Simulation summary

rosiaite-type lead metaantimonate / hybrid DFT (HSE06) / calculated lowest direct bandgap: 3.86 eV / calculated band gap in the presence of spin-orbit coupling: 3.33 eV / ρ: 6.84 g cm⁻³ / energy relative to competing phases: -108 meV/atom [experimental value: band gap 3.54 eV (powder, UV-vis diffuse reflectance)]
olivine-type Mg$_2$Se$_4$Si / hybrid DFT (HSE06) / calculated lowest direct bandgap: 3.07 eV
Cu₂InBSe₄ (I4̄) / hybrid DFT (HSE06) / calculated lowest direct bandgap: 1.71 eV / calculated band gap in the presence of spin-orbit coupling: 1.62 eV
cubic germanium telluride / HSEsol / calculated lowest direct bandgap: 0.33 eV / ρ: 6.49 g cm⁻³ / energy relative to competing phases: 30 meV/atom [experimental value: density 6.14 g/cm³ (halite)]
O$_5$SiW (#15) / hybrid DFT (HSE06) / calculated lowest direct bandgap: 4.34 eV / calculated band gap in the presence of spin-orbit coupling: 4.25 eV / ρ: 5.46 g cm⁻³ / energy relative to competing phases: 262 meV/atom
Ca2V3O8 (C2/m) / hybrid DFT (HSE06) / calculated lowest direct bandgap: 2.72 eV / ρ: 3.85 g cm⁻³ / energy relative to competing phases: 31 meV/atom
ordered Mg$_{0.8}$Hg$_{0.2}$S (#82) / hybrid DFT (HSE06) / calculated lowest direct bandgap: 3.43 eV / ρ: 3.27 g cm⁻³
Ba$_3$SrNb$_2$O$_9$ (barium strontium niobium oxide) (#164) / hybrid DFT (HSE06) / calculated lowest direct bandgap: 4.51 eV / calculated band gap in the presence of spin-orbit coupling: 4.43 eV
Zr$_3$WN$_6$ (zirconium tungsten nitride) (#73) / hybrid DFT (HSE06) / calculated lowest direct bandgap: 1.56 eV
Ag2MgGeTe4 (I-4) / hybrid DFT (HSE06) / calculated lowest direct bandgap: 1.12 eV / calculated band gap in the presence of spin-orbit coupling: 0.90 eV
Mg$_2$ZnAs$_2$ (magnesium zinc arsenide) (#73) / hybrid DFT (HSE06) / calculated lowest direct bandgap: 1.70 eV / calculated band gap in the presence of spin-orbit coupling: 1.62 eV
Sc$_2$In$_4$O$_9$ (scandium indium oxide) (#165) / hybrid DFT (HSE06) / calculated lowest direct bandgap: 4.14 eV / calculated band gap in the presence of spin-orbit coupling: 4.01 eV
GeNaTe$_2$ (#2) / hybrid DFT (HSE06) / calculated lowest direct bandgap: 1.22 eV
ScCl$_3$ (scandium chloride) (#162) / DFT (r2SCAN) / calculated lowest direct bandgap: 4.25 eV
Ba$_3$Dy$_2$O$_6$ (barium dysprosium oxide) (#139) / hybrid DFT (HSE06) (remark: 4f levels left out) / calculated lowest direct bandgap: 4.07 eV / calculated band gap in the presence of spin-orbit coupling: 4.08 eV
SiC$_6$P$_2$H$_{18}$Cl$_4$ (#14) / hybrid DFT (HSE06) / calculated lowest direct bandgap: 5.55 eV